Calculated properties

Formula; Symmetry; System; Theory; Remark; Bulk modulus [GPa]; experimental value
tetragonal titanium iridium silicide TiIrSi₂; P4/mmm, no. 123; -; MACE-MPA-0 (machine-learned potential); doubtful: it relaxed to a cell whose proportions differ from the given one's by over 8%; 235; -
tetragonal NbF₅ (niobium pentafluoride); I4/m, no. 87; on the lattice of BiF5; PBE+D3(BJ); -; 11; -
wurtzite magnesium oxide; -; -; GGA-PBE; -; 112; MgO (periclase, Fm-3m): bulk modulus 159.9 GPa (single crystal, 298 K, isothermal, ultrasonic interferometry)
orthorhombic titanium tantalum niobium nitride TiTaNbN₃; Pmm2, no. 25; -; PET-MAD-S 1.6 (machine-learned potential); -; 271; -
monoclinic intermetallic Ag₂CuSn; Pm, no. 6; -; MACE-MPA-0 (machine-learned potential); -; 75; -
beta1-K₂ThF₆; -; -; SevenNet-0 (machine-learned potential); -; 42; -
rock-salt TaC; Fm-3m; -; r2SCAN+D3(BJ)-ATM; -; 346; bulk modulus 344 GPa (room-temperature experiment of Brown et al. 1966)
Cs2RbBiH6; Fm-3m; -; PET-MAD-S 1.6 (machine-learned potential); -; 16; -